Calculated properties

B2 AuMg in Pm-3m / PET-OMAD-S (machine-learned potential) / heat of formation: -0.59 eV/atom
chalcopyrite copper gallium selenide, Ag on the Cu site, 1 in 8 / GGA-PBE (remark: doubtful: it includes the strain energy of another functional's geometry) / substitution energy: 0.20 eV
wurtzite LiBr in P63mc, (10-10) surface, 14.3 Å film / HSE / calculated E_gap: 6.12 eV; vs expt.: bulk LiBr (Fm-3m): band gap = 7.9 eV
ordered Sb2Se1.5S1.5 in P2/m, ultrathin sheet, 1 layer / PET-OMat-S+D3(BJ) (machine-learned potential) / cleavage energy: 0.34 J/m²
hexagonal CsMgCl3 in P63/mmc / HSE06@PBE / calculated E_gap: 6.44 eV; vs expt.: band gap = 8.5 eV
InAl4ScN6 in Cm / GGA-PBE / hole effective mass m_h* harmonically averaged over directions: 0.895 m_0 / energy of mixing ΔE_mix (reference states: Sc5InN6 and Al5InN6, both in space group C2/m): 58.83 meV/atom
C15 ZrMn2 in Fd-3m, neutral Mn vacancy, 24-atom cell / GGA-PBEsol / N(E) within ~0.4 eV of E_F: 1.321 states/eV per atom / spin polarization ratio near the Fermi energy: 12.46 % / net spin magnetisation per cell: 6.484 Bohr magnetons / largest on-site spin moment: 0.749 Bohr magnetons
HfSSe in P-6m2, Te on the Se site, 1 in 8 / PBE+D3(BJ) / substitution energy: 0.80 eV
TaSiC2 in R3m, (11-20) slab, 4.8 Å film / GGA-PBE / nearest-neighbor distance averaged over all atoms: 1.897 Å / slab thickness d between the centres of the outermost atoms: 3.383 Å / minimum distance between any two atoms: 1.820 Å
zinc-blende cadmium(II) oxide, (1 1 0) slab, 5.5 Å film / GGA-PBE / electron affinity χ: 4.72 eV
altaite (lead(II) telluride), neutral Li interstitial defect, 32-atom cell / r²SCAN+rVV10 / calculated largest E_g near the Fermi energy: 0.882 eV / calculated energy of the lowest unoccupied state relative to the highest occupied state: 0.000 eV; vs expt.: undoped PbTe (Fm-3m): band gap = 0.31 eV (direct)
KF, (110) film, about 11 Å thick, with Na for the outermost K / r²SCAN / E_vac − E_VBM: 6.63 eV
ordered Mg0.6Zn0.4O in Immm, (0 0 1) slab, 15.1 Å film / r²SCAN / γ_surf: 1.85 J/m²
PbFCl-type PbFI, ultrathin sheet, 2 layers / rev-vdW-DF2 / nearest-neighbor distance averaged over all atoms: 2.832 Å / thickness between the outermost atoms: 15.30 Å / average spacing between adjacent layers: 9.126 Å
ordered Ge2.5Si0.5N4 in I-4, neutral vacancy on the Ge sublattice (site 2 of 2), 28-atom cell / r²SCAN / net spin magnetisation per cell: 4 Bohr magnetons / largest on-site spin moment: 0.296 Bohr magnetons
PbK2PBr in Cmmm / GGA-PBE (remark: doubtful: the k-mesh, or the interpolation on it, may be too coarse) / highest Gamma-point phonon wavenumber of the calculated cell: 268.7 cm⁻¹